Calculated properties

| crystal | symmetry | system | theory | remark | result | lab value |
|---|---|---|---|---|---|---|
| tetragonal W2MoGe3Si3 | I4mm | +2% biaxial strain in the (001) plane | WC | doubtful: the average over energy may be far from the value at the Fermi level itself, and can even change the other way | density of electronic states g(E) within roughly 0.2 eV on either side of the Fermi level 0.155 states/eV per atom | - |
| wurtzite CdS | P63mc | - | DFT (LDA) | without LO-TO splitting | ω_max(Γ) 302 cm-1 | CdS (F-43m): highest zone-centre phonon = 246 cm⁻¹ (film, 4.1 nm, 100 K, in situ resonant Raman) |
| tetragonal SnGeSi2O8 | I-4m2 | - | SevenNet-l3i5 (machine-learned potential) | - | formation enthalpy -1.93 eV atom⁻¹ | - |
| HfZr5N6 | P2/m | - | DFT-r2SCAN | doubtful: it includes the strain energy of another functional's geometry | formation enthalpy -1.93 eV atom⁻¹ | - |
| Ti10CuSn6 | P-31m | - | DFT-PBEsol | - | volume 18.0 Å³/atom | - |
| Hf2Zr2TiN5 | R-3m | +1% biaxial strain in the (0001) plane, other dimensions held | DFT-PBEsol | - | density of electronic states g(E) within roughly 0.2 eV on either side of the Fermi level 0.377 states/eV per atom; energy relative to the unstrained structure 4.221 meV per atom; mean in-plane stress σ∥ (positive = tensile) 6.135 GPa | - |
| RbWP2F | P4/mmm | - | DFT-r2SCAN | - | density of electronic states g(E) within roughly 0.2 eV on either side of the Fermi level 0.513 states/eV per atom | - |
| trigonal Zn4Se3Te | P3m1 | - | SevenNet-l3i5 (machine-learned potential) | without LO-TO splitting | ω_max(Γ) 207 cm-1 | - |
| tetragonal PbSnCdSe3 | I4mm | - | DFT-PBE | - | density of electronic states g(E) within roughly 0.2 eV on either side of the Fermi level 0.064 states/eV per atom | - |
| rhombohedral FeF3 | R-3c | - | revPBE | not the ground state; doubtful | hole eff. mass (directional harmonic avg.) 1.330 m0 | - |
| rhombohedral Cu3TeS3Cl | R3m | -1.6% biaxial strain in the (10-10) plane | r²SCAN0 | - | computed lowest direct band-gap energy E_dir 2.652 eV | - |
| NbSnSe4 | - | sheet | PW91 | - | density of electronic states g(E) within roughly 0.2 eV on either side of the Fermi level 0.444 states/eV per atom | - |